{"compound": "VNiCu", "space_group": "Imm2", "method": "PBE", "E_form [eV per atom]": -0.09}
{"compound": "Na", "space_group": "C2/m", "method": "PBEsol", "density of states within about 0.2 eV of the Fermi energy [states/eV per atom]": 0.475, "mean Fermi speed [10⁵ m/s]": 9.973, "direction-averaged ω_p [eV]": 6.034, "directionally averaged resistivity–mean free path product [10⁻¹⁶ Ω m²]": 13.95, "total energy with respect to the body-centered cubic phase [meV/atom]": -3.10, "observed": "Na (Im-3m): plasma energy 5.91 eV (from optical plasma edge, core polarisation neglected)"}
{"compound": "InGaScAlSe6", "space_group": "R3", "method": "WC", "hole effective mass (harmonic mean over directions) [m0]": 0.945}
{"compound": "Sb₂STe₂", "space_group": "R3m", "system": "external pressure of 6 GPa", "method": "PBEsol+D3(BJ)", "lowest optical-branch frequency at the BZ center (negative for an imaginary mode) [cm^-1]": 67.75}
{"compound": "PdNiIn3", "space_group": "P3m1", "system": "+0.75% uniaxial strain along [11-20]", "method": "PBEsol", "average volume per atom [A^3/atom]": 18.6}
{"compound": "MnSeO₅", "space_group": "C2/c", "method": "r2SCAN", "net magnetization [μB/atom]": 0.43}
{"compound": "ZrNbO₄", "space_group": "P2₁", "method": "LDA", "lowest optical-branch frequency at the BZ center (negative for an imaginary mode) [cm^-1]": 136.7}
{"compound": "6H-SiC", "method": "GFN1-xTB (tight binding)", "electron effective mass m* [m0]": 0.60, "observed": "electron mass 0.69 m_e (6H)"}
{"compound": "FeGa", "space_group": "Pm-3m", "method": "LDA", "E_form [eV per atom]": -0.19}
{"compound": "LaCu₂Sn₂", "space_group": "P4/nmm", "system": "uniaxial strain ε = +1.5% along [001]", "method": "r2SCAN", "average Poisson strain [%]": -0.520}
{"compound": "HfSnSeS3", "system": "sheet, -0.8% uniaxial strain in its plane, at right angles to a shortest lattice vector", "method": "HSE06", "computed minimum vertical band gap [eV]": 0.967}
{"compound": "GeSiN₂O", "space_group": "Cm", "system": "+1% (001) biaxial strain", "method": "PBEsol", "average volume per atom [A^3/atom]": 13.0}
{"compound": "BiInO₂Se", "space_group": "I4mm", "method": "PBE+D4", "remark": "doubtful: it includes the strain energy of another functional's geometry", "E_form [eV per atom]": -1.00}
{"compound": "ordered W₀.₅Mo₀.₅PAs", "space_group": "Cm", "system": "uniaxial strain ε = +1% along [001]", "method": "TPSS", "density of states within about 0.2 eV of the Fermi energy [states/eV per atom]": 0.182}
{"compound": "IrAl", "space_group": "Pm-3m", "system": "on the lattice of NiAl", "method": "PBEsol", "bulk elastic modulus [GPa]": 436}
{"compound": "Sr2TiPbO6", "space_group": "P4/mmm", "method": "SCAN", "electron effective mass m* [m0]": 0.22}
{"compound": "Li₂N₂S₃O₃", "space_group": "C2", "system": "uniaxial strain ε = +2% along [100]", "method": "r2SCAN", "average volume per atom [A^3/atom]": 14.7}
{"compound": "MgSnO2", "space_group": "P4mm", "method": "r2SCAN+rVV10", "computed minimum vertical band gap [eV]": 2.420}
{"compound": "beta-Ga2O3", "space_group": "C2/m", "system": "+2% uniaxial strain along [010]", "method": "HSE06@PBE", "computed minimum vertical band gap [eV]": 3.567, "observed": "unstrained Ga2O3 (β, C2/m): smallest direct gap 4.9 eV (ARPES)"}
{"compound": "FePS₃", "space_group": "C2/m", "method": "rev-vdW-DF2", "remark": "not the ground state", "a [Å]": 5.853, "lattice constant b [Å]": 10.30, "c-axis lattice parameter [Å]": 6.529, "theoretical density [g/cm3]": 3.234, "average nearest-neighbor distance [Å]": 2.119, "lattice angle β of the conventional cell [deg]": 107.3, "observed": "a = 5.934, b = 10.294, c = 6.709 Å (single crystal, single-crystal XRD, on the paper's own axes), density 3.1 g/cm³ (X-ray density, X-ray diffraction)"}
{"compound": "ordered ReSe₁.₅Te₀.₅", "space_group": "P3m1", "system": "lattice fixed to that of W₂Se₃Te", "method": "PBE+D3(BJ)", "average nearest-neighbor distance [Å]": 2.552, "mean Re-site bond distance (CN = 6) [Å]": 2.575}
{"compound": "Ba3PbO", "space_group": "Pm-3m", "system": "on the lattice of Sr3PbO", "method": "SevenNet-l3i5 (machine-learned potential)", "G_VRH [GPa]": 21.31, "Hill-averaged Young's modulus [GPa]": 59.10, "C11 [GPa]": 123.2, "C12 [GPa]": 68.98, "C44 [GPa]": 18.12, "Poisson's ratio (Hill)": 0.387}
{"compound": "HfNbO₄", "space_group": "P-4m2", "method": "PBE", "average volume per atom [A^3/atom]": 11.0}
{"compound": "ordered Sc₀.₈₇₅Al₀.₁₂₅N", "space_group": "C2/m", "system": "uniaxial strain ε = +1% along [010]", "method": "PBEsol", "average volume per atom [A^3/atom]": 10.9}